Calculated properties

HfTiO4 in P21/m, (010) surface, 5.5 Å film by PBE → conduction band minimum below the vacuum level 3.7 eV
rhombohedral lithium niobium sulfide (LiNbS₃) in R3c, #161, (112̄0) slab, 12.6-Å-thick slab by PBE → IP 6.1 eV
orthorhombic Ti₂SeS in Imm2, #44, Te replacing Se, Te doping level: 25% by WC → near-Fermi-level density of states (DOS, window half-width ≈ 0.4 eV) 0.405 states/eV per atom
GeTiO₃, isolated sheet by LDA → IP 5.9 eV
trigonal tellurium, substitutional I, 5.56% I doping, +1% biaxial strain in the (0001) plane by PBE+D3(BJ) → unit-cell parameter a 4.353 angstrom, c-axis length 5.934 angstrom, mean distance between the dopant and its 2 nearest neighbours 3.171 angstrom, per-atom volume change ΔV/V_0 0.598 %
monoclinic SbAsO₄ in P2₁/m, #11 by PBE+D3(BJ) → low-frequency dielectric constant 19
fluorite-type cobalt disilicide in Fm3̄m, #225 by PBE → ΔH_f -0.5 eV atom⁻¹; vs experiment: formation enthalpy -0.356 eV/atom (298 K)
tetragonal Zn₂SSe in P4̄m2, #115 by HSE06@PBE → calculated widest gap in the density of states around E_F 2.754 eV, calculated HOMO-LUMO energy gap ΔE_HL 2.754 eV
A15 PbNb₃, Ga replacing Pb, 1/8 substitution by PBE (remark: doubtful) → near-Fermi-level density of states (DOS, window half-width ≈ 0.4 eV) 1.081 states/eV per atom
orthorhombic potassium metasilicate (K₂SiO₃) in Cmcm, #63 by PBEsol → calculated density 3.051 g/cm³, mean nearest-neighbour (NN) spacing 2.044 angstrom, unit-cell parameter a 9.749 angstrom, b-axis length 6.884 angstrom, c-axis length 5.004 angstrom, average distance from Si to its 5 nearest neighbors 1.752 angstrom; vs experiment: K2SiO3 (phase not stated): density 2.27 g/cm³
rock-salt yttrium bismuthide, (001) slab, 19.0-Å-thick slab by PBE → mean nearest-neighbour (NN) spacing 3.131 angstrom, film thickness measured between the outermost atomic centers 16.15 angstrom, shortest interatomic distance 3.059 angstrom
α′-InAg₃, (111) slab, 4.8-Å-thick slab by PBEsol (remark: doubtful) → E_vac − E_F 4.5 eV
GeSiO4 in I-4 by PBE → unit-cell parameter a 5.048 angstrom, c-axis length 7.503 angstrom
CdZnSSe in P3m1 by PBE+D3(BJ) → calculated widest gap in the density of states around E_F 0.669 eV, calculated HOMO-LUMO energy gap ΔE_HL 0.669 eV; vs experiment: Cd0.5Zn0.5S0.5Se0.5 (wurtzite, P63mc): band gap 2.43 eV (film, 300 K, optical transmission)
monoclinic hafnium tetrachloride (HfCl₄) in P2/c, #13 by PET-OMat-S+D3(BJ) (machine-learned potential) → bulk modulus B_0 11 GPa
trigonal niobium rhenium silicide (NbReSi) in P31m, #157, Ge replacing Si (6-fold site), 1/9 substitution by r²SCAN → unit-cell parameter a 6.746 angstrom, c-axis length 3.436 angstrom, mean distance between the dopant and its 6 nearest neighbours 2.571 angstrom, per-atom volume change ΔV/V_0 1.388 %
PbF4 in I4/mmm, sheet, 2 layers by LDA → calculated VBM–CBM gap 1.9 eV
HfTiV2O8 in P1 by PBE (remark: doubtful: it includes the strain energy of another functional's geometry) → mixing enthalpy with respect to Pc TiVO₄ and Pc HfVO₄ -3.405 meV atom⁻¹
tetragonal intermetallic TiVMnFe in P4mm, #99 by PET-OMat-S (machine-learned potential) → elastic stiffness constant C44 70.74 GPa, Poisson's ratio from the Hill-averaged bulk and shear moduli 0.293, longitudinal sound speed in the polycrystalline material 6.810 km s⁻¹, transverse elastic wave velocity in the polycrystal 3.682 km s⁻¹, Debye temperature from elastic constants 528.8 K
monoclinic SnGeS₄ in P2/m, #10, isolated sheet, number of layers: 1 by PET-OMat-S (machine-learned potential) (remark: doubtful: it includes the strain energy of another functional's geometry) → cleaving energy -0.1 J/m²
cubic intermetallic Co₃NiFe₈ in Pm3̄m, #221 by RPBE → near-Fermi-level density of states (DOS, window half-width ≈ 0.4 eV) 0.852 states/eV per atom, spin polarization near the Fermi level -57.95 %, maximum site-projected spin moment 2.710 μB
trigonal PbAs₂O₆ in P3̄1m, #162 by MS2 → calculated VBM–CBM gap 2.3 eV
hexagonal GaInO₃ in P6₃/mmc, #194, (101̄0) slab, 11.5-Å-thick slab by PBEsol → surface energy per unit area 1.0 J/m²
wurtzite indium(III) nitride in P6₃mc, #186, (112̄0) slab, 5.4-Å-thick slab by PBE → IP 5.2 eV